DFT results

PET-OMAD-S (machine-learned potential) gives AgAlSiSe4 (I-4) an incompressibility of 37 GPa.
PBEsol predicts that NbMo7 (Cmmm) has an incompressibility of 268 GPa.
PBEsol gives ScPdNiIn (F-43m) an incompressibility of 135 GPa.
r2SCAN gives Ba2Pd3 (Immm) an incompressibility of 58 GPa.
SevenNet-l3i5 (machine-learned potential) predicts that SrCa2P2 (P-3m1) has an incompressibility of 39 GPa.
MACE-MPA-0 (machine-learned potential) predicts that Ti2Nb5 (No. 166) has an incompressibility of 140 GPa.
HSE06 predicts that LaY3C8 (Immm) has an incompressibility of 113 GPa.
HSE06 predicts that Zr4TiZn (No. 123) has an incompressibility of 96 GPa.
SevenNet-0 (machine-learned potential) predicts that Ba3Pb3Sr2Ta4O18 (No. 174) has an incompressibility of 80 GPa.
PBEsol gives ordered InP0.5Sb0.5 (No. 160) an incompressibility of 51 GPa.
PBEsol gives LiAuH2 (R-3m) an incompressibility of 43 GPa.
HSE06 predicts that Mg2Zr2Li (No. 139) (remark: doubtful: it relaxed to a cell whose proportions differ from the given one's by over 8%) has an incompressibility of 58 GPa.
MACE-MPA-0 (machine-learned potential) gives Fe7Ga (I4/mmm) an incompressibility of 182 GPa.
PBEsol predicts that AgLa (No. 221) has an incompressibility of 57 GPa. As measured, it has a bulk modulus of 48.9 GPa (270 K, from measured elastic constants).
PET-OMat-S (machine-learned potential) gives TaRu4Al3 (P4/mmm) an incompressibility of 216 GPa.
PBEsol gives Mg2PtAg (No. 225) an incompressibility of 101 GPa.
PBEsol gives Na2YScS4 (No. 10) an incompressibility of 52 GPa.
HSE06+D3(BJ) gives ZrSe2I2 (No. 12) an incompressibility of 23 GPa.
PBEsol gives GePtS3Se (C2/m) an incompressibility of 54 GPa.
PET-OMat-S+D3(BJ) (machine-learned potential) predicts that BeZn2S3 (No. 160) has an incompressibility of 81 GPa.
HSE06 predicts that Cs2AcLaSe4 (P2/m) has an incompressibility of 32 GPa.
PET-MAD-S 1.6 (machine-learned potential) predicts that WRh2Al (No. 123) has an incompressibility of 215 GPa.
PBEsol gives Rh2PtCu3 (No. 38) an incompressibility of 223 GPa.
LC-ωPBE predicts that CsRbPdCl4 (Pmmm) has an incompressibility of 11 GPa.
PET-OMat-S (machine-learned potential) predicts that SrCrF6 (No. 148) (remark: doubtful: it relaxed to a cell whose proportions differ from the given one's by over 8%) has an incompressibility of 17 GPa.
MACE-MPA-0 (machine-learned potential) predicts that Sr6As3ICl2 (No. 12) has an incompressibility of 29 GPa.
HSE06 gives BaCdPt2In (No. 22) an incompressibility of 77 GPa.
PBEsol gives Nb4ZnC2P (No. 187) an incompressibility of 193 GPa.
PBEsol predicts that Mg3Zn3S2TeSe3 (No. 8) has an incompressibility of 55 GPa.
PBEsol gives WRh2Ni (No. 139) an incompressibility of 302 GPa.
PBEsol gives Zr3Si3N8 (No. 166) an incompressibility of 231 GPa.
PET-OMAD-S (machine-learned potential) predicts that In4PBi2Sb (No. 115) has an incompressibility of 41 GPa.